CoMnS$_{2}$ (P$\bar{4}$m2) by r²SCAN => maximum local moment m$_{max}$ 4.07 Bohr magnetons, saturation magnetisation μ_0M_s 0.30 T, E(lowest non-FM order) − E(FM) -228.9 meV per magnetic atom
Zr3Ti2Ga3 (P63/mcm) by r²SCAN (remark: the magnetic order is undecided) => maximum local moment m$_{max}$ 0.59 Bohr magnetons, saturation magnetisation μ_0M_s 0.14 T, modulus of the electron spin polarization P(E$_{F}$) 46 %, E(lowest non-FM order) − E(FM) 1 meV per magnetic atom
AsFe$_{2}$LiO$_{6}$ (R3) by r2SCAN+U => maximum local moment m$_{max}$ 3.93 Bohr magnetons, saturation magnetisation μ_0M_s 0.00 T, E(lowest non-FM order) − E(FM) -95 meV per magnetic atom
Ca2RuO4 (Pbca) by r²SCAN => maximum local moment m$_{max}$ 1.10 Bohr magnetons, saturation magnetisation μ_0M_s 0.00 T, E(lowest non-FM order) − E(FM) -2 meV per magnetic atom [experiment: ordered moment 1.3 μB (for Ru, by neutron diffraction, on a powder)]
Br$_{4}$Cl$_{4}$Mn$_{3}$ (C2/m) by r2SCAN+rVV10 => maximum local moment m$_{max}$ 4.39 Bohr magnetons, saturation magnetisation μ_0M_s 0.13 T, modulus of the electron spin polarization P(E$_{F}$) 18 %, E(lowest non-FM order) − E(FM) -7 meV per magnetic atom
AlB$_{2}$Cr$_{3}$ (Pmmn) by r²SCAN => maximum local moment m$_{max}$ 1.98 Bohr magnetons, saturation magnetisation μ_0M_s 0.00 T, modulus of the electron spin polarization P(E$_{F}$) 0.0 %, E(lowest non-FM order) − E(FM) -46 meV per magnetic atom
As$_{2}$Mg$_{2}$Mn (Ibam) by GGA-PBE => maximum local moment m$_{max}$ 2.94 Bohr magnetons, saturation magnetisation μ_0M_s 0.00 T, modulus of the electron spin polarization P(E$_{F}$) 0.0 %, E(lowest non-FM order) − E(FM) -323 meV per magnetic atom
Cs$_{2}$F$_{6}$MnRb (I4/mmm) by r2SCAN+U (remark: the magnetic order is undecided) => maximum local moment m$_{max}$ 3.31 Bohr magnetons, saturation magnetisation μ_0M_s 0.24 T, E(lowest non-FM order) − E(FM) 0.0 meV per magnetic atom
Mn4SiTe2 (P4/nmm) by r2SCAN+rVV10 => maximum local moment m$_{max}$ 4.11 Bohr magnetons, saturation magnetisation μ_0M_s 0.00 T, E(lowest non-FM order) − E(FM) -295 meV per magnetic atom
nickel hexacyanoplatinate (NiPt(CN)$_{6}$) (Fm$\bar{3}$m) by r²SCAN => maximum local moment m$_{max}$ 1.69 Bohr magnetons, saturation magnetisation μ_0M_s 0.00 T, E(lowest non-FM order) − E(FM) -2 meV per magnetic atom
FeIrO$_{3}$ (R3c) by r²SCAN => maximum local moment m$_{max}$ 3.69 Bohr magnetons, saturation magnetisation μ_0M_s 0.00 T, E(lowest non-FM order) − E(FM) -121.1 meV per magnetic atom
Al$_{2}$Mn$_{2}$Ni (I4/mmm) by r²SCAN => maximum local moment m$_{max}$ 3.02 Bohr magnetons, saturation magnetisation μ_0M_s 0.00 T, modulus of the electron spin polarization P(E$_{F}$) 0.0 %, E(lowest non-FM order) − E(FM) -51 meV per magnetic atom
MnNa$_{2}$S$_{6}$ (R$\bar{3}$) by r²SCAN => maximum local moment m$_{max}$ 2.79 Bohr magnetons, saturation magnetisation μ_0M_s 0.00 T, E(lowest non-FM order) − E(FM) -47 meV per magnetic atom
CaEu(CO3)2 (Pmn21) by r²SCAN (remark: the magnetic order is undecided) => maximum local moment m$_{max}$ 6.77 Bohr magnetons, saturation magnetisation μ_0M_s 0.68 T, E(lowest non-FM order) − E(FM) 0.0 meV per magnetic atom
Mo$_{2}$NiO$_{7}$ (R$\bar{3}$) by r2SCAN+U (remark: the magnetic order is undecided) => maximum local moment m$_{max}$ 1.71 Bohr magnetons, saturation magnetisation μ_0M_s 0.13 T, E(lowest non-FM order) − E(FM) 0.0 meV per magnetic atom
Al$_{4}$Co$_{4}$Fe$_{5}$Ti$_{3}$ (P$\bar{4}$3m) by r²SCAN => maximum local moment m$_{max}$ 2.97 Bohr magnetons, saturation magnetisation μ_0M_s 0.25 T, modulus of the electron spin polarization P(E$_{F}$) 70 %, E(lowest non-FM order) − E(FM) 20 meV per magnetic atom
Be$_{4}$ClMnN$_{4}$ (I$\bar{4}$) by r2SCAN+rVV10 => maximum local moment m$_{max}$ 1.68 Bohr magnetons, saturation magnetisation μ_0M_s 0.26 T, E(lowest non-FM order) − E(FM) 3.7 meV per magnetic atom
Al$_{8}$Fe$_{4}$Hf (I4/mmm) by r²SCAN => maximum local moment m$_{max}$ 1.85 Bohr magnetons, saturation magnetisation μ_0M_s 0.40 T, modulus of the electron spin polarization P(E$_{F}$) 12 %, E(lowest non-FM order) − E(FM) 8 meV per magnetic atom
Cr$_{3}$F$_{7}$ (P$\bar{1}$) by r2SCAN+U => maximum local moment m$_{max}$ 2.95 Bohr magnetons, saturation magnetisation μ_0M_s 0.00 T, E(lowest non-FM order) − E(FM) -31 meV per magnetic atom
BaMnO$_{2}$ (Cmce) by r2SCAN+U => maximum local moment m$_{max}$ 3.83 Bohr magnetons, saturation magnetisation μ_0M_s 0.00 T, E(lowest non-FM order) − E(FM) -183 meV per magnetic atom
Cr$_{5}$Fe$_{3}$S$_{12}$ (P1) by r²SCAN => maximum local moment m$_{max}$ 3.57 Bohr magnetons, saturation magnetisation μ_0M_s 0.32 T, E(lowest non-FM order) − E(FM) -132 meV per magnetic atom
La2MnH6 (Fm-3m) by r²SCAN => maximum local moment m$_{max}$ 0.26 Bohr magnetons, saturation magnetisation μ_0M_s 0.07 T, modulus of the electron spin polarization P(E$_{F}$) 52 %, E(lowest non-FM order) − E(FM) 21 meV per magnetic atom
dicobalt boride (Co$_{2}$B) (I4/mcm) by r²SCAN => maximum local moment m$_{max}$ 1.43 Bohr magnetons, modulus of the electron spin polarization P(E$_{F}$) 47 % [experiment: ordered moment 0.8 μB (tetragonal CuAl2-type, for Co)]
Cs2Co2O5 (R-3c) by r²SCAN => maximum local moment m$_{max}$ 2.64 Bohr magnetons, saturation magnetisation μ_0M_s 0.00 T, E(lowest non-FM order) − E(FM) -577.2 meV per magnetic atom
CaF$_{6}$Mo (R$\bar{3}$) by r2SCAN+U (remark: the magnetic order is undecided) => maximum local moment m$_{max}$ 1.13 Bohr magnetons, saturation magnetisation μ_0M_s 0.18 T, E(lowest non-FM order) − E(FM) 0.0 meV per magnetic atom
AlMnY (P4$_{1}$22) by r²SCAN => maximum local moment m$_{max}$ 3.76 Bohr magnetons, saturation magnetisation μ_0M_s 0.00 T, modulus of the electron spin polarization P(E$_{F}$) 0.0 %, E(lowest non-FM order) − E(FM) -155.3 meV per magnetic atom
Ca$_{3}$Ga$_{2}$Si$_{4}$Tb$_{7}$ (C2) by r²SCAN (remark: 4f moments left out) => maximum local moment m$_{max}$ 0.05 Bohr magnetons, saturation magnetisation μ_0M_s 0.03 T, modulus of the electron spin polarization P(E$_{F}$) 64 %, E(lowest non-FM order) − E(FM) 7 meV per magnetic atom
awaruite (FeNi$_{3}$) by r²SCAN => maximum local moment m$_{max}$ 3.19 Bohr magnetons, saturation magnetisation μ_0M_s 1.43 T, modulus of the electron spin polarization P(E$_{F}$) 58 %, E(lowest non-FM order) − E(FM) 111 meV per magnetic atom [experiment: ordered moment 2.97 μB (Cu3Au type, for Fe, ordered, neutron diffraction), saturation magnetisation 1.257 T (Cu3Au type, ordered, approximate)]
Gd$_{2}$LuPt$_{2}$ (C2/m) by r²SCAN (remark: the magnetic order is undecided) => maximum local moment m$_{max}$ 7.25 Bohr magnetons, saturation magnetisation μ_0M_s 0.00 T, modulus of the electron spin polarization P(E$_{F}$) 0.0 %, E(lowest non-FM order) − E(FM) -1 meV per magnetic atom
NaCoSe (Pmma) by r²SCAN => maximum local moment m$_{max}$ 1.91 Bohr magnetons, saturation magnetisation μ_0M_s 0.00 T, modulus of the electron spin polarization P(E$_{F}$) 0.0 %, E(lowest non-FM order) − E(FM) -12 meV per magnetic atom
C$_{2}$CoYb (Amm2) by r²SCAN => maximum local moment m$_{max}$ 0.50 Bohr magnetons, saturation magnetisation μ_0M_s 0.23 T, modulus of the electron spin polarization P(E$_{F}$) 39 %, E(lowest non-FM order) − E(FM) 6 meV per magnetic atom
Hf$_{4}$O$_{11}$V$_{2}$ (C2/m) by GGA-PBE => maximum local moment m$_{max}$ 1.42 Bohr magnetons, saturation magnetisation μ_0M_s 0.00 T, E(lowest non-FM order) − E(FM) -3 meV per magnetic atom